Simulation summary

We ran PBE+D3(BJ) on a 2D sheet of orthorhombic WMoSe₄ (Pmmn) (1 layer) and found that its VBM depth below vacuum is 5.18 eV.

When a neutral Li interstitial in Li3N (P6/mmm) (32-atom cell, Li-rich) is calculated with PET-OMat-S (machine-learned potential), the formation energy is 0.59 eV.

We ran PBEsol on P_N in orthorhombic Ti₂NbCN₂ (Immm) (25% P) and found that its lattice constant a is 3.128 Å, its b is 4.415 Å, its c lattice constant is 9.442 Å, its average nearest-neighbor distance at the 6-coordinate dopant site is 2.385 Å and its volumetric strain based on volume per atom is 9.691 %.

We ran HSE06@PBE on the (010) surface of In2GaAl2As5 (Cm) (4.1 Å film) and found that its computed energy gap is 2.32 eV.

When Cl_S in monoclinic WMo₃STe₇ (Pm) (1 in 4) is calculated with PBE+D3(BJ), the mean density of states in a window of roughly ±0.4 eV centred on EF is 0.342 states/eV per atom.

We ran PBE on neutral V_Zn (next to 1 S and 3 Se) in trigonal Zn₃SSe₂ (P3m1) (24-atom cell) (remark: doubtful: the moment doesn't fit the electron count, so bands are partly filled on this k-mesh) and found that its computed maximum gap around the Fermi energy is 1.312 eV and its computed HOMO-LUMO energy gap ΔEHL is 0.000 eV.

When H5As3O10 (P-1) is calculated with r²SCAN+D3(BJ), the lattice constant a is 4.681 Å, the b is 5.650 Å and the c lattice constant is 7.122 Å. In experiments on H5As3O10 (P-1), a = 7.27, b = 5.7, c = 4.67 Å (on the paper's own axes).

We ran AM05 on the monoclinic Ni₃Al₄(001) surface (C2/m) (13.6 Å film) and found that its WF is 4.16 eV.

We ran PBE+D3(BJ) on a 2D sheet of hexagonal InS (P6₃/mmc) (1 layer) and found that its cleavage energy Ecl is 0.29 J/m^2.

We ran HSEsol on monoclinic SnSi₅N₈ (Pm) and found that its computed maximum gap around the Fermi energy is 4.481 eV and its computed HOMO-LUMO energy gap ΔEHL is 4.481 eV.

When a 2D sheet of rhombohedral InGaSSe (R3m) (3 layers) is calculated with PBE+D3(BJ), the computed minimum vertical band gap is 0.860 eV.

We ran PBEsol on the orthorhombic TiGeSi(110) surface (F222) (4.2 Å film) and found that its WF is 3.83 eV.

When a neutral Ga vacancy (site 1 of 4) in InGa2As3 (P1) (24-atom cell, from the pure elements) is calculated with LDA (remark: doubtful: it includes the strain energy of another functional's geometry), the formation energy is 3.24 eV.

We ran MACE-MPA-0 (machine-learned potential) on the monoclinic Ge₂SiN₄(010) surface (P2₁/m) (6.0 Å film) and found that its E_surf is 1.92 J/m^2.

When the (11-20) surface of LiNbO3-type LiOsO3 (R3c) (10.1 Å film) is calculated with PBEsol, the mean density of states in a window of roughly ±0.2 eV centred on EF is 0.454 states/eV per atom.

We ran HSE06 on corundum-type In2O3 (R-3c) and found that its computed energy gap is 2.77 eV. When In2O3 (R-3c) is measured, the optical gap is 3.7 eV (corundum (α)).